Calculated properties

LaCoAs [I4<sub>1</sub>md] by HSE → net magnetization 0.33 μB/atom
chalcopyrite ZnGeAs<sub>2</sub> [I-42d], uniaxially strained by -2% along [100] by r²SCAN (remark: without LO-TO splitting) → ω<sub>max</sub>(Γ) 274 cm⁻¹ [experimental value: unstrained ZnGeAs2 (I-42d): highest zone-centre phonon 276 cm⁻¹ (room-temperature micro-Raman)]
InAl<sub>2</sub>GaP<sub>2</sub>Sb<sub>2</sub> [Pm], at the lattice parameters of InAl<sub>2</sub>GaAs<sub>2</sub>Sb<sub>2</sub> by r²SCAN → lowest zone-centre optic mode frequency (negative when imaginary) 57.47 cm⁻¹
Y<sub>2</sub>RuFeZn [Imm2] by r²SCAN+rVV10 → DOS near E<sub>F</sub> (about ±0.2 eV) 0.643 states/eV per atom, spin polarisation of the electronic states near the Fermi level -7.46 %, highest spin magnetic moment among all atomic sites 2.570 Bohr magnetons